Calculated properties

Compound	Space group	System	Method	Atomic volume [Å³ per atom]	expt.
Au2SnPSb	Amm2	-	DFT-PBEsol	25	-
Hg2PI	P3m1	-	PBE+D3(BJ)	32	-
Al4Te2SeS	P3m1	-1.5% (0001) biaxial strain	CHGNet 0.3.0+D3(BJ) (machine-learned potential)	25	-
W3Ge2Si4	Cm	+0.75% (100) biaxial strain	PET-OMat-S (machine-learned potential)	14	-
Zr2Se3Te	Cm	-	r²SCAN+D3(BJ)	27	-
Ru2GeSi	P2_1	uniaxially strained by -2.25% along [010]	WC	14	-
Cu3Ni3In2Sb2	Pmm2	-	PET-OMat-S (machine-learned potential)	17	-
RuNi	R-3m	-1% (0001) biaxial strain	DFT-PBE	12	-
Cu3AsS4	P-43m	-	DFT-PBE	24	Cu3AsS4 (Pmn21): volume 18.37 Å³/atom (diffraction)
Sc3Ga2N5	Immm	-	DFT-PBEsol	10	-
K2Hg3Ge2Te8	C2	-	PET-OMat-S (machine-learned potential)	39	-
zinc manganese oxide	Imma	+1% (001) biaxial strain	DFT-PBE	11	unstrained ZnMn2O4 (I41/amd): volume 10.80 Å³/atom (diffraction)
Pb2TiSnO6	P4mm	+3.6% biaxial strain in the (110) plane	DFT-PBEsol	14	-
AgO2	Fd-3m	-	WC	15	-
AlInSb2	F-43m	-	SevenNet-0 (machine-learned potential)	33	-
ZrSiC2	R3m	at 5 GPa	MACE-MPA-0+D3(BJ) (machine-learned potential)	13	-
Zr5C2O3	R-3m	-	DFT (LDA)	12	-
LaNi2Ge2	I4/mmm	at 8 GPa	PET-OMat-S (machine-learned potential)	16	-
HfWC2	R-3m	-	PET-OMat-S (machine-learned potential)	11	-
rutile stannic oxide	P4_2/mnm	-	DFT (LDA)	12	volume 11.92 Å³/atom (diffraction)
HgZnTe2	R3m	-1% (11-20) biaxial strain	Stillinger-Weber (force field)	31	-
WMo2Si6	C222	-3% biaxial strain in the (001) plane	DFT-PBEsol	13	-
MoRuN2	Cmc2_1	-2% (001) biaxial strain	DFT-PBE	10	-
CuPt-type InGaP2	-	-1% (0001) biaxial strain	DFT-PBE	23	-